First-principles data

TiSn3S4Te4 (C2/m, #12); r²SCAN; density of states N(E) averaged over approximately EF ± 0.4 eV 0.340 states/eV per atom
tantalum niobium tungsten sulfide Ta2NbWS8 (P2/m, #10); r²SCAN; density of states N(E) averaged over approximately EF ± 0.4 eV 0.534 states/eV per atom
AsAl3B2N6 (P3m1, #156), under 6 GPa; r2SCAN+rVV10 (remark: doubtful); density of states N(E) averaged over approximately EF ± 0.4 eV 0.188 states/eV per atom
niobium molybdenum sulfide Nb3MoS8 (Cm, #8), (100) plane strained biaxially by -2.4%; LDA; density of states N(E) averaged over approximately EF ± 0.4 eV 0.507 states/eV per atom
CuCo2 (P-6m2); WC; density of states N(E) averaged over approximately EF ± 0.4 eV 0.896 states/eV per atom; spin polarisation near the Fermi level -58.24 %; largest on-site spin moment 1.693 μB
Re2SSe3 (P3m1, #156); LDA; density of states N(E) averaged over approximately EF ± 0.4 eV 0.693 states/eV per atom
Ag2Ga2SeS3 (P1, #1), P1 configuration, 50% heteroatomic pairs; GGA-PBEsol; density of states N(E) averaged over approximately EF ± 0.4 eV 0.182 states/eV per atom; relative energy E_rel (reference: C2 ordering) 139.2 meV per atom
Mn3CuN (P-4m2); GGA-PBE; density of states N(E) averaged over approximately EF ± 0.4 eV 0.804 states/eV per atom; largest on-site spin moment 2.800 μB; vs lab value: Mn3CuN (tetragonal, P4/mmm): ordered moment = 1.12 μB (for Mn, Mn III site, approximate)
Nb-Mn-Al compound NbMn2Al (Fm-3m, #225), AFM, alternating (111) planes; GGA-PBE; density of states N(E) averaged over approximately EF ± 0.4 eV 1.331 states/eV per atom; largest on-site spin moment 0.000 μB; energy relative to the FM-initialized state 115.2 meV per Mn atom
Ta4SSe7 (P3m1, #156); r²SCAN (remark: doubtful); density of states N(E) averaged over approximately EF ± 0.4 eV 0.614 states/eV per atom
pyrochlore Sb2Pb2O7; GGA-PBE (remark: doubtful: the cells may differ in a second way, such as a distortion that only some of them made, so their differences needn't come from the stated change); density of states N(E) averaged over approximately EF ± 0.4 eV 0.255 states/eV per atom
cadmium nickel oxide CdNi3O4 (C2/m, #12); GGA-PBE; density of states N(E) averaged over approximately EF ± 0.4 eV 0.199 states/eV per atom; largest on-site spin moment 1.549 μB
TaMo3Se8 (P-6m2); PBE+D3(BJ) (remark: doubtful); density of states N(E) averaged over approximately EF ± 0.4 eV 0.199 states/eV per atom
titanium niobium oxide Ti3NbO8 (P2/m, #10); GGA-PBE (remark: doubtful); density of states N(E) averaged over approximately EF ± 0.4 eV 0.341 states/eV per atom
tungsten titanium vanadium sulfide W2TiVS8 (Pmm2, #25); vdW-DF-cx; density of states N(E) averaged over approximately EF ± 0.4 eV 0.482 states/eV per atom
Nb2CN (Imma, #74); LDA; density of states N(E) averaged over approximately EF ± 0.4 eV 0.434 states/eV per atom
MnFe2PtCo8 (Pmm2); GGA-PBEsol; density of states N(E) averaged over approximately EF ± 0.4 eV 1.330 states/eV per atom; spin polarisation near the Fermi level -13.17 %; largest on-site spin moment 2.584 μB
tungsten manganese cobalt phosphide WMn3Co4P4 (Pm, #6), +2.25% biaxial strain parallel to (100), zero out-of-plane strain; GGA-PBEsol; density of states N(E) averaged over approximately EF ± 0.4 eV 0.596 states/eV per atom; spin polarisation near the Fermi level -11.48 %; largest on-site spin moment 3.125 μB
titanium tungsten molybdenum sulfide TiW2MoS8 (Pmm2, #25); LAK; density of states N(E) averaged over approximately EF ± 0.4 eV 0.216 states/eV per atom
titanium tantalum aluminum carbide TiTaAlC (P-3m1, #164), P-3m1 configuration, 17% heteroatomic pairs; r²SCAN; density of states N(E) averaged over approximately EF ± 0.4 eV 0.323 states/eV per atom
GeFe2O4 (Fd-3m), at 3 GPa; r²SCAN; density of states N(E) averaged over approximately EF ± 0.4 eV 0.366 states/eV per atom; spin polarisation near the Fermi level -98.90 %; largest on-site spin moment 3.457 μB; vs lab value: GeFe2O4 (Fd-3m): ordered moment = 3 μB (for Fe, give or take 0.1, in a non-coplanar order with six propagation vectors, by neutron diffraction, on a single crystal)
Ni8Ge3Si (P-6m2, #187); LAK; density of states N(E) averaged over approximately EF ± 0.4 eV 0.527 states/eV per atom
Nb2W2As3P5 (Cm, #8), uniaxial strain ∥ [010]: +2%; r²SCAN (remark: doubtful: the average over energy may be far from the value at the Fermi level itself, and can even change the other way); density of states N(E) averaged over approximately EF ± 0.4 eV 0.298 states/eV per atom
GeInGa3Te7 (P3m1, #156); LDA; density of states N(E) averaged over approximately EF ± 0.4 eV 0.413 states/eV per atom
LiVO2 (I41/amd), +2.4% uniaxial strain along [110]; LDA; density of states N(E) averaged over approximately EF ± 0.4 eV 0.579 states/eV per atom; largest on-site spin moment 1.418 μB
hafnium zirconium titanium selenide HfZrTi2Se8 (Pmm2, #25), (001) plane strained biaxially by +2%; GGA-PBE (remark: doubtful: the average over energy may be far from the value at the Fermi level itself, and can even change the other way); density of states N(E) averaged over approximately EF ± 0.4 eV 0.325 states/eV per atom
Ca-Cd-Co compound CaCd9Co2 (P6/mmm, #191); GGA-PBEsol; density of states N(E) averaged over approximately EF ± 0.4 eV 0.665 states/eV per atom; spin polarisation near the Fermi level -48.00 %; largest on-site spin moment 1.336 μB
Ta6CAsN4 (Pm, #6), uniaxial strain ∥ [100]: +2%; revPBE; density of states N(E) averaged over approximately EF ± 0.4 eV 0.207 states/eV per atom
ZrTi6N7 (R-3m), +1.5% uniaxial strain along [1-100], other dimensions held; GGA-PBE; density of states N(E) averaged over approximately EF ± 0.4 eV 0.428 states/eV per atom; elastic strain energy 3.189 meV per atom; uniaxial stress (tension positive) 6.918 GPa
WCu5 (P6322), at 6 GPa; GGA-PBE; density of states N(E) averaged over approximately EF ± 0.4 eV 0.664 states/eV per atom
NbW3Se8 (Imm2); LDA (remark: doubtful); density of states N(E) averaged over approximately EF ± 0.4 eV 0.262 states/eV per atom
tin molybdenum rhenium sulfide SnMo2ReS8 (P-6m2, #187); GGA-PBEsol; density of states N(E) averaged over approximately EF ± 0.4 eV 0.281 states/eV per atom; spin polarisation near the Fermi level 7.44 %; largest on-site spin moment 0.275 μB